Computed values

* cubic barium iridium niobium oxide (Ba₂IrNbO₆) (space group No. 225): r2SCAN+rVV10 computed E_gap 1.7 eV
* cubic barium palladium silicide (BaPdSi) (space group No. 198): r2SCAN, from the Fermi surface average plasma frequency 2.26 eV
* trigonal Zr₂CI₂ (space group No. 164): PBEsol intrinsic (phonon-limited) resistivity along the easy transport direction at room temperature 26.11 uOhm cm, ratio of the resistivity along the least conductive direction to that along the most conductive 13.78, electron-phonon resistivity at 77 K in the Ziman approximation 4.59 uOhm cm, phonon-limited temperature coefficient of resistivity α (300 K) 0.41 % per K, Drude scattering time τ at room temperature 40.6 fs, plasma frequency (PBEsol) 1.78 eV
* monoclinic NbOBr₂ (space group No. 5): HSE06 computed E_gap 1.7 eV
* tetragonal calcium silver germanide (CaAg₂Ge₂) (space group No. 139): r2SCAN mean atomic volume 20 A^3/atom; vs experiment: volume 20.49 Å³/atom (diffraction)
* CaAl2ThO6 (space group Pmn21): r2SCAN bulk modulus 195 GPa
* hexagonal mercury tantalum sulfide (HgTaS₂) (space group No. 187): r2SCAN+rVV10 heat of formation -0.9 eV per atom
* chalcopyrite ZnGeP2 (space group I-42d): r2SCAN+rVV10 mean atomic volume 20 A^3/atom; vs experiment: volume 20.05 Å³/atom (diffraction)
* orthorhombic BiNH₂Se (space group No. 71): r2SCAN with independent particles and optB86b-vdW's gap ion-clamped dielectric constant within the independent-particle approximation (IPA) 19.20
* tetragonal NbCu₂Ga₅ intermetallic (space group No. 139): r2SCAN shear modulus 54 GPa, Young's modulus (Y) 140 GPa
* CaCoGe2 (space group Cmcm): PBEsol with the coupling to phonons linear specific heat coefficient 8.91 mJ/(mol K²)
* monoclinic Sb₂SiS₂F₆ (space group No. 5): r2SCAN+rVV10 mean atomic volume 18 A^3/atom
* hexagonal ordered Ga₀.₅Al₀.₅ (space group No. 194): PBEsol Allen–Dynes logarithmic average frequency 12.5 meV, London penetration depth λ_L in the clean limit 24 nm, superconducting coherence length in the clean limit 252 nm, relative spread of the superconducting gap Δ_k across the Fermi surface 28 %, electron–phonon coupling constant times mean square phonon energy 234 meV²
* tetragonal Cs₂SeI₄ (space group No. 139): LDA computed E_gap 0.0 eV
* monoclinic CaICl₃ (space group No. 10): HSE06, on the structure from r2SCAN+rVV10, of the electrons alone, at long wavelengths HSE06 birefringence 0.483, n (HSE06) 1.776
* triclinic S₃O₈ (space group No. 1): r2SCAN+rVV10 decomposition energy (negative if stable) 35 meV/atom
* orthorhombic InSeI (space group No. 58): r2SCAN effective mass of electrons 0.22 m_0
* cubic Li₂NiGa intermetallic (space group No. 216): PBEsol crystallographic density D_x 4.84 g/cm³, Fermi-level density of states 0.44 per eV per atom
* CsRbBr5Cl (space group Pmn21): G0W0 with spin-orbit coupling computed E_gap 4.5 eV
* Ti5AlSb2 (space group I4/mcm): r2SCAN, from the Fermi surface average plasma frequency 2.32 eV
* monoclinic TiO₅S (space group No. 9): r2SCAN+rVV10 min. optical phonon freq. 85 cm-1, frequency of the highest optical mode at the Γ point (LO–TO splitting included) 1292 cm-1, summed width of the hyperbolic frequency windows 661 cm-1, lowest polar phonon frequency 239 cm-1
* MoRu2B5 (space group P-6m2): r2SCAN magnetic moment 0.0 μB/atom
* monoclinic WOSF (space group No. 5): HSE06 computed E_gap 1.5 eV
* trigonal strontium zinc arsenide (SrZn₂As₂) (space group No. 164): a calculation of effective masses (r2SCAN on HSE06's structure, without spin-orbit coupling) direction-averaged hole mass 0.34 m_0, electron DOS mass 0.50 m_0, lightest principal electron mass 0.11 m_0, heaviest principal electron mass 12.09 m_0, interband spacing to the next-higher band at the electron band edge 0.57 eV, density of states effective mass of holes m_dh 0.67 m_0